Simulation summary

crystal	symmetry	system	theory	remark	result	measured
MgTi2Pt9	P4/mmm	-	HSE06	-	theoretical E_g 0.00 eV	-
La2Ir4GeSi3	P-4m2	-	LAK	doubtful	mean density of states in a window of roughly ±0.2 eV centred on E_F 0.520 states/eV per atom	-
NaLiNb2S4	P-3m1	-	PET-OMat-S (machine-learned potential)	-	mean atomic volume 17.1 A^3/atom	-
SrZn2O3	Immm	-	PBEsol	-	static dielectric constant ε_0 24.9	-
UAg2Si2	I4/mmm	-	PBEsol	-	magnetic moment per atom 0.00 μ_B/atom	-
Al3In2P2Sb3	Cm	-	PET-OMat-S (machine-learned potential)	without LO-TO splitting	maximum zone-center phonon frequency (no LO-TO splitting) 401 cm^-1	-
CoRu7	Fm-3m	on the lattice of CoNi7	r2SCAN	-	mean nearest-neighbour (NN) spacing 2.464 Å; mean bond length between the Ru site and its 12 nearest neighbours 2.464 Å	-
Pt5CuAl4	P4/mmm	-	r²SCAN-L	-	mean density of states in a window of roughly ±0.2 eV centred on E_F 0.260 states/eV per atom	-
TlGaSeTe	R3m	-	r²SCAN+D3(BJ)	without LO-TO splitting	maximum zone-center phonon frequency (no LO-TO splitting) 241 cm^-1	-
Ca4AsSe2Cl	I4/mmm	-	HSE06	-	mean atomic volume 26.2 A^3/atom	-
NaF5	I41/amd	-	GW (G0W0@r²SCAN)	-	onset of the high-absorption region (α ≥ 10/μm) 2.228 eV; R(589 nm) 40.91 %; index of refraction n for 589 nm light 4.548; extinction coefficient κ (λ = 589 nm) 0.041; index of refraction n for 193 nm light 0.353; extinction coefficient κ (λ = 193 nm) 0.352	-
Li2MgCdSb2	P-4m2	-	PBEsol	-	formation enthalpy -0.46 eV atom⁻¹	-
AlNb3	Immm	-	LAK	-	mean density of states in a window of roughly ±0.2 eV centred on E_F 0.867 states/eV per atom; average Fermi velocity 3.583 10⁵ m/s	-
CsAgZnSe2	Cmme	on the lattice of CsAuZnSe2	PBEsol	-	electron effective mass 0.24 mₑ	-
hcp Pd	-	-	GFN1-xTB (tight binding)	-	lowest zone-center optical phonon frequency (negative if imaginary) 61.12 cm^-1	-
InTlF6	R-3	-	RPA@r²SCAN	-	formation enthalpy -2.25 eV atom⁻¹	-
GaSCl	Amm2	+0.75% biaxial strain in the (001) plane	HSE06+BSE	-	binding energy E_bind of the lowest momentum-direct exciton 0.924 eV; energy of the first bright exciton 3.518 eV; index of refraction n at a wavelength of 589 nm accounting for electron-hole attraction 2.149	-
MgIn2	I4/mmm	+1.5% uniaxial strain along [110]	vdW-DF-cx	doubtful: the differences between the cells may be largely numerical noise or rounding; without LO-TO splitting	maximum zone-center phonon frequency (no LO-TO splitting) 188 cm^-1	-
CoNi5Si3	Amm2	-	MACE-MPA-0 (machine-learned potential)	-	lowest zone-center optical phonon frequency (negative if imaginary) 133.6 cm^-1	-
NbNi2Al3	P4/mmm	-	SCAN	-	formation enthalpy -0.66 eV atom⁻¹	-
Rh2Pd3Pt3	C222	-	r²SCAN+SOC	-	mean atomic volume 14.7 A^3/atom	-
CuS2C2O6H6	P-1	-	r2SCAN	-	largest on-site spin moment 0.737 μB	-
NbZr2Te3SSe2	Cm	-	rVV10	-	mean atomic volume 27.2 A^3/atom	-
Ta2Nb2Ru5Co	Cm	Cm order with 60% unlike pairs	HSE06	doubtful: it includes the strain energy of another functional's geometry	configurational energy relative to the ordered Cm structure containing 80% unlike pairs 0.356 meV atom⁻¹	-
wurtzite HgTe	-	-	PBEsol	-	density 7.866 g cm⁻³; mean nearest-neighbour (NN) spacing 2.822 Å; length of lattice vector a 4.603 Å; unit cell dimension c 7.553 Å; mean bond length between the Hg site and its 4 nearest neighbours 2.823 Å	HgTe (coloradoite, F-43m): density 8.09 g/cm³ (given as specific gravity of mineral)
Pd3Co2AgIn2	R3m	-	optPBE-vdW	doubtful: it includes the strain energy of another functional's geometry	formation enthalpy -0.01 eV atom⁻¹	-
Ga6AlN2As5	Cm	-3.6% uniaxial strain along [010]	r2SCAN	-	mean atomic volume 18.5 A^3/atom	-
FeGaIn	Pmmm	spins ferromagnetic	OFR2	-	magnetic moment per atom 0.40 μ_B/atom	-
La2Ni4InSi3	P-4m2	-4.5% uniaxial strain along [100]	BEEF-vdW	-	mean atomic volume 17.2 A^3/atom	-
C24H12Cl4N4O2S8	P-1	at 2 GPa	rVV10	-	mean density of states in a window of roughly ±0.4 eV centred on E_F 0.074 states/eV per atom	-
ZnCdSe4	P21/c	+6.75% shear strain between [001] and [010]	CAM-B3LYP	-	theoretical direct band gap 4.532 eV	-
beta-TeO2	Pbca	-4.5% biaxial strain in the (001) plane	r²SCAN+D3(BJ)	-	mean atomic volume 14.5 A^3/atom	unstrained TeO2 (Pbca): volume 15.36 Å³/atom (diffraction)